TaNbVWTe$_{8}$ [Cm], +4.5% biaxial strain in the (100) plane
functional: PBEsol+DMFT
calculated electronic band gap: 0.0 eV

YTaBi$_{2}$O$_{8}$ [Imm2]
functional: SevenNet-0 (machine-learned potential)
θ$_{D}$ from elastic constants: 354.0 K

Ga$_{2}$STe$_{2}$ [Imm2], +1.5% biaxial strain in the (100) plane
functional: LDA
reciprocal of the direction-averaged inverse hole effective mass: 0.390 mₑ

TaB [Cmcm], +1% biaxial strain in the (001) plane, other dimensions held
functional: PBEsol
density of states within about 0.2 eV of the Fermi energy: 0.216 states/eV per atom
mean Fermi speed: 6.564 10⁵ m/s
E$_{strained}$ − E$_{unstrained}$: 4.393 meV/atom
⟨σ$_{∥}$⟩ (tension positive): 6.932 GPa

Co4Ni3Ag [P-4m2]
functional: EAM (force field)
VRH shear modulus G: 52.52 GPa
E$_{VRH}$: 140.7 GPa
C$_{11}$: 184.9 GPa
C$_{12}$: 126.9 GPa
C$_{13}$: 128.3 GPa
C$_{33}$: 181.5 GPa

BaPbSn$_{2}$O$_{6}$ [Amm2], -1% biaxial strain in the (001) plane
functional: r2SCAN
a-axis length: 4.087 angstrom
b-axis length: 8.173 angstrom
c-axis length: 8.282 angstrom
D$_{calc}$: 8.138 g/cm³
average nearest-neighbor distance: 2.169 angstrom
shortest Ba–X distance (X in the first shell): 2.846 angstrom

Pt$_{2}$Al [Pnma], +0.5% biaxial strain in the (100) plane
functional: PET-OMat-S (machine-learned potential)
E$_{strained}$ − E$_{unstrained}$: 0.720 meV/atom
⟨σ$_{∥}$⟩ (tension positive): 1.532 GPa

Ru$_{6}$Al [R$\bar{3}$]
functional: PBEsol
cell volume per atom: 14 Å³/atom

Li$_{2}$KICl$_{2}$ [I$\bar{4}$2m], on the lattice of Li2TlICl2
functional: MS2
calculated direct gap E$_{g}$,dir: 5.170 eV

Pb$_{3}$SnSeTe$_{2}$S [Pmm2], Pmm2 order with 62% unlike pairs
functional: r2SCAN
relative energy taking the Pmm2 atomic ordering with 46% unlike-species pairs as zero: 15.16 meV/atom

C$_{4}$H$_{15}$B$_{11}$Br$_{6}$Pb [P$\bar{1}$]
functional: rVV10
calculated electronic band gap: 3.5 eV

brannerite-type ZnV2O6 [C2/m], +2% uniaxial strain along [001]
functional: r2SCAN
calculated electronic band gap: 2.6 eV
experimental value: unstrained ZnV2O6 (C2/m): band gap = 2.09 eV (powder, diffuse reflectance)